DFT results

AsSeI in P2_1/c, no. 14 was studied in r2SCAN+rVV10, where its formation enthalpy equals -0.2 eV per atom.
PtBa in P6_3/mmc, no. 194 was studied in r²SCAN, where its mean atomic volume equals 38 Å3/atom.
niobium oxide dichloride in C2, no. 5 was studied in r2SCAN+rVV10, where its calculated minimum direct band gap equals 1.19 eV.
LiLaBiSb in I4/mmm was studied in r2SCAN+rVV10, where its formation enthalpy equals -1.0 eV per atom.
L21 Zn2AuCu was studied in r²SCAN, where its mean atomic volume equals 14 Å3/atom. Experimentally, it has a volume of 14.26 Å³/atom (diffraction).
Q-phase sodium niobate was studied in r2SCAN+rVV10 (remark: without LO-TO splitting), where its top zone-centre optical mode equals 919 cm⁻¹.
Be3Mg4Si3O13 in P-43n, no. 218 was studied in r2SCAN+rVV10, where its formation enthalpy equals -3.0 eV per atom.
Within r²SCAN, LiCa2AlH2 in P-4m2 is found to have a ρ of 1.63 g/cm³, a formation energy with respect to competing phases of 138 meV per atom, a crystal binding energy relative to isolated atoms of 2.63 eV per atom and a DOS at the Fermi level of 0.24 per eV per atom.
ScNaS2 in R-3m, no. 166 was studied in r²SCAN, where its net magnetization equals 0.0 μB per atom.
PdLaSi3 in I4mm, no. 107 was studied in r2SCAN+rVV10, where its mean atomic volume equals 18 Å3/atom.
Within r2SCAN+rVV10, Hg2WO4 in C2/c is found to have a ρ of 9.67 g/cm³, a formation energy with respect to competing phases of -24 meV per atom and a crystal binding energy relative to isolated atoms of 4.55 eV per atom.
Within DD-r2SCANH with spin-orbit coupling, Mg2SrN2 in P-3m1, no. 164 is found to have a calculated bandgap of 3.6 eV.
Within Boltzmann equation in PET-MAD, on a structure that the potential relaxed and DFT didn't, ZnMg2Sb2 in P-4m2, no. 115 (temperature: 300, grain: 50) is found to have a mean phonon thermal conductivity κ_ph at 300 K from the Peierls-Boltzmann equation with a learned interatomic potential of 2.88 W/(m·K), a lattice contribution to the thermal conductivity at 300 K, maximum over all directions (Boltzmann transport, machine-learnt potential) of 3.12 W/(m·K), a lattice thermal conductivity along the least conductive direction at 300 K (BTE, machine-learned potential) of 2.41 W/(m·K), a max/min LTC anisotropy at 300 K (MLIP-BTE) of 1.30, an average isotopically pure lattice thermal conductivity at 300 K (BTE, machine-learning potential) of 2.92 W/(m·K) and a mean relative phonon linewidth at 300 K (BTE, machine-learning potential) of 2.8 %.
Within evGW0 from r2SCAN, TlSe3Cl in P2, no. 3 is found to have an E_g^dir (evGW₀) of 3.16 eV.
Ruddlesden–Popper TiSmNaO4 in P4/nmm, no. 129 was studied in HSE06 (remark: 4f levels left out), where its calculated bandgap equals 4.3 eV.
potassium dithiomolybdate in C2/c, no. 15 was studied in r2SCAN+rVV10, where its ρ equals 2.86 g/cm³, its formation energy with respect to competing phases equals -5 meV per atom and its crystal binding energy relative to isolated atoms equals 4.53 eV per atom.